First-principles data

Compound  Space group  Case  observed  Functional  Remark  Result
Ga4Al2N5P  #156  -  -  PBE  -  a 3.280 Å; c-axis length 16.30 Å
zinc-blende InP(110)  #216  6.2 Å thick  ionisation energy 5.69 eV (zincblende, (110) face, 300 K, photoemission)  HSE06@PBE  -  ionization energy 5.58 eV
HfS2  -  free-standing 2D crystal  -  HSE06@PBE  -  calculated largest energy gap near the Fermi level 2.230 eV; calculated energy of the lowest unoccupied state relative to the highest occupied state 2.230 eV
chalcopyrite CuInSe2  I-42d  (110) surface, 8.3 Å film  bulk CuInSe2 (chalcopyrite, I-42d): band gap 1.0 eV (direct)  PBE  -  calculated electronic band gap 0.58 eV
LiMnAs(100)  #129  3.8 Å thick  -  PBEsol  not the ground state  E_vac − E_F 3.43 eV
Hf3Ta5C5  Cm  -  -  PBEsol  -  mean density of states in a window of roughly ±0.4 eV centred on E_F 0.399 states/eV per atom; mixing enthalpy with respect to R-3m Hf8C5 and R-3m Ta8C5 -21.34 meV atom⁻¹
HfSiO4(110)  #141  4.7 Å thick  -  PBEsol  -  conduction band minimum below the vacuum level 3.86 eV
Li9PN2  R-3m  -  -  optB88-vdW  -  direction-averaged hole mass m_h (harmonic mean) 1.119 mₑ
CdHgZnTe3(11-20)  #156  9.0 Å thick  -  PBEsol  -  mean NN distance 2.678 Å; distance between the top and bottom atomic planes of the slab 7.456 Å; minimum interatomic distance 2.581 Å
chalcopyrite AgGaS2(110)  -  4.0 Å thick  -  PET-OMat-S+D3(BJ) (machine-learned potential)  -  surface energy σ 0.51 J/m^2
HfZr7N8  C2/m  -  -  PBE  -  V/N 12.1 Å3/atom
YNbO4  #13  Lu replacing Y (Lu(Y)), substituted fraction x = 1/4  undoped YNbO4 (monoclinic fergusonite, C2/c): band gap 4.55 eV (powder, UV-vis diffuse reflectance)  HSE06@PBE  -  calculated largest energy gap near the Fermi level 5.451 eV; calculated energy of the lowest unoccupied state relative to the highest occupied state 5.451 eV